Calculated properties

## K2TlInO4 (R-3m, no. 166)
r2SCAN meta-GGA results
computed band gap: 1.74 eV

## CuMgCdInSe4 (I-4, no. 82)
an optimally tuned hybrid with spin-orbit coupling results
computed band gap: 1.86 eV

## Zn3SnO5 (Pmn21, no. 31)
r2SCAN+rVV10 results
computed band gap: 1.10 eV

## NaAgNb4Br4F24 (P-1)
HSE06 hybrid DFT results
computed band gap: 0.96 eV

## ordered Hf0.5Ti0.5Mn (Fm-3m, no. 225)
r2SCAN meta-GGA results
computed band gap: 0.00 eV

## AgZrO3 (I4/mmm)
r2SCAN meta-GGA results
computed band gap: 0.00 eV

## YGe3N3 (P1, no. 1)
r2SCAN meta-GGA results
computed band gap: 0.53 eV

## K2CoO3 (Cmcm, no. 63)
HSE06 hybrid DFT results
computed band gap: 2.37 eV

## Hg3AsS4Cl (P63mc)
DD-r2SCANH with spin-orbit coupling results
computed band gap: 2.51 eV
measured: optical gap = 2.41 eV (taken as an indirect gap, at room temperature, from a Tauc plot of absorption, on a single crystal)

## YReNSeF2 (C2/m)
r2SCAN+rVV10 results
computed band gap: 1.41 eV

## Zn2FeScO5 (Pm)
r2SCAN+U results
computed band gap: 2.58 eV

## Bi2ZnZrO6 (P21/c)
r2SCAN+rVV10 results
computed band gap: 2.46 eV

## Sc3WN5 (Pnma, no. 62)
r2SCAN meta-GGA results
computed band gap: 1.16 eV

## Cs2BeCl4 (Pnma, no. 62)
r2SCAN0 results
computed band gap: 8.01 eV

## BaWF8 (P21/c)
r2SCAN meta-GGA results
computed band gap: 4.00 eV

## NiFe2Cl6 (C2, no. 5)
r2SCAN+U+rVV10 results
computed band gap: 2.64 eV

## CoPd5Ge3 (R3m)
r2SCAN meta-GGA results
computed band gap: 0.00 eV

## GaSbSe (Pm, no. 6)
HSE06 hybrid DFT results
computed band gap: 1.03 eV

## dimolybdenum pentoxide (Mo2O5) (C2/c, no. 15)
HSE06 hybrid DFT results
computed band gap: 1.17 eV

## MgCr3S4 (C2/c, no. 15)
HSE06 hybrid DFT results
computed band gap: 1.72 eV

## BaSn2Sb2 (P63/mmc, no. 194)
r2SCAN+rVV10 results
remark: without spin-orbit coupling
computed band gap: 0.00 eV

## Li6Cd2O2(O2)3 (R3m)
HSE06 hybrid DFT results
computed band gap: 0.00 eV

## CoGaO3 (R-3, no. 148), NM calculation
r2SCAN+U results
computed band gap: 2.82 eV

## ordered MgTe0.8S0.2 (I-4m2, no. 119)
HSE06 hybrid DFT results
computed band gap: 3.06 eV